We ran AM05 on cubic hafnium dioxide and found that its V/N is 10.5 Å³ per atom. When HfO2 (Fm-3m) is measured, the volume is 11.15 Å³/atom (diffraction).
When FePdAs2Se2 (space group P2_1) (at 10 GPa) is calculated with DFT (LDA), the V/N is 15.7 Å³ per atom.
We ran DFT-PBEsol on copper gallium selenide (space group P4/mmm) and found that its V/N is 17.9 Å³ per atom. As measured, CuGaSe2 (I-42d) has a volume of 21.76 Å³/atom (293 K, diffraction).
We ran r2SCAN+rVV10 on PbSnO2 (space group Cmc2_1) (at 4.5 GPa) and found that its V/N is 16.3 Å³ per atom.
When GeHfO4 (space group P6_3mc) (P3m1 order with 100% unlike pairs) is calculated with r2SCAN+rVV10, the V/N is 25.1 Å³ per atom. Measurements on GeHfO4 (I41/a) find a volume of 10.34 Å³/atom (diffraction).
When SrNi5In (space group Pnma) is calculated with DFT-PBE, the V/N is 15.2 Å³ per atom.
When elemental bismuth (space group C2/m) is calculated with RPBE, the V/N is 35.5 Å³ per atom. Experimentally, Bi (R-3m) has a volume of 35.39 Å³/atom (diffraction).
When Li2ClI (space group R-3m) (-3.6% biaxial strain in the (10-10) plane) is calculated with PET-MAD-S 1.6 (machine-learned potential), the V/N is 21.2 Å³ per atom.
When CoNi (space group P4/mmm) (+1.5% biaxial strain in the (001) plane) is calculated with DFT-PBEsol, the V/N is 10.5 Å³ per atom.
We ran GFN1-xTB (tight binding) on CSi7 (space group R3) (+1.6% biaxial strain in the (0001) plane) and found that its V/N is 17.7 Å³ per atom.
We ran DFT-PBE on Zn3STe2 (space group Cm) (+1.5% biaxial strain in the (010) plane) and found that its V/N is 26.5 Å³ per atom.
We ran DFT-PBEsol on Ni4TiGeO8 (space group F-43m) (remark: not the ground state) and found that its V/N is 10.0 Å³ per atom.